MoNi4 (I4/m); RPA@r²SCAN; enthalpy of formation 0.0 eV/atom
calcium ferrite-type CaAl2O4 (Pnma), at 8 GPa; rigid-ion Morse (force field); cell volume per atom 9 Å³ per atom; vs expt.: CaAl2O4 (P21/c) at ambient pressure: volume 12.73 Å³/atom (diffraction)
FeRu2V5 (I4/mmm), +2% strain along the [001] axis, no transverse cell relaxation; GGA-PBEsol; calculated bandgap energy 0.0 eV
UAuSb2 (P4/nmm), +2% biaxial strain in the (001) plane; SevenNet-0 (machine-learned potential); E_strain 4.703 meV per atom; average of the two in-plane principal stresses (tension taken as positive) 1.562 GPa
C4H5N3Se (P-1), at 4.5 GPa; rVV10; cell volume per atom 9 Å³ per atom
F4Tl2Zn (I4/mmm), +2% (001) biaxial strain; HSEsol; calculated bandgap energy 4.9 eV
CuTe (P42/mnm); r²SCAN; electronic density of states near the Fermi level (within about 0.2 eV) 0.823 states/eV per atom
Mn3Rh (P-4m2); TASK; magnetic moment 0.0 Bohr magnetons per atom